Calculated properties

According to r²SCAN, a neutral O vacancy (VO) in lead palladium oxide (PbPdO2) (Imma, no. 74) (32-atom host supercell) (remark: doubtful: the average over energy may be far from the value at the Fermi level itself, and can even change the other way) has a density of electronic states g(E) within roughly 0.4 eV on either side of the Fermi level of 0.097 states/eV per atom.
According to MS0, Mo substituting for Pd (site 1 of 2) in PtPd4Se8 (R-3m) (6.25% Mo) has a density of electronic states g(E) within roughly 0.4 eV on either side of the Fermi level of 0.389 states/eV per atom.
According to GGA-PBEsol, In substituting for Zn (InZn) in FeIr2Zn (P4/mmm, no. 123) (1 of 8 replaced) has a density of electronic states g(E) within roughly 0.4 eV on either side of the Fermi level of 0.902 states/eV per atom, a spin polarisation of the electronic states near the Fermi level of 0.02 %, a total spin magnetic moment of the cell of 0.117 μ_B and a maximum local spin moment of 2.232 μ_B.
Experimentally, CoNi (alloy, Fm-3m) has an ordered moment of 1.8 μB (for Co, neutron diffuse scattering). At the BEEF-vdW level, CoNi (P-6m2) shows a density of electronic states g(E) within roughly 0.4 eV on either side of the Fermi level of 1.186 states/eV per atom, a spin polarisation of the electronic states near the Fermi level of -74.60 % and a maximum local spin moment of 1.756 μ_B.
At the BEEF-vdW level, TiRh2Si (I4/mmm, no. 139) shows a density of electronic states g(E) within roughly 0.4 eV on either side of the Fermi level of 0.554 states/eV per atom.
According to r2SCAN+SOC, As substituting for Sc in rock-salt ScS (Fm-3m) (1 in 16) has a density of electronic states g(E) within roughly 0.4 eV on either side of the Fermi level of 0.630 states/eV per atom.
According to BEEF-vdW, TaVW4Mo2 (P-4m2, no. 115) has a density of electronic states g(E) within roughly 0.4 eV on either side of the Fermi level of 0.477 states/eV per atom.
According to HSEsol, LaGaAl (P63/mmc, no. 194) has a density of electronic states g(E) within roughly 0.4 eV on either side of the Fermi level of 0.459 states/eV per atom.
According to HSE, a neutral Pt vacancy (VPt) (site 3 of 4) in Hf2Pt9Bi (P4/mmm, no. 123) (24-atom host supercell) has a density of electronic states g(E) within roughly 0.4 eV on either side of the Fermi level of 0.281 states/eV per atom.
At the HISS level, V4Mo5 (C2/m, no. 12) shows a density of electronic states g(E) within roughly 0.4 eV on either side of the Fermi level of 0.572 states/eV per atom.
According to SOGGA, Ca2La2Ru (P4/mmm, no. 123) has a density of electronic states g(E) within roughly 0.4 eV on either side of the Fermi level of 0.982 states/eV per atom.
According to sX-LDA, Sn substituting for C (next to 1 Si and 3 W) in WSi2C3 (P3m1) (16.7% Sn) has a density of electronic states g(E) within roughly 0.4 eV on either side of the Fermi level of 0.281 states/eV per atom.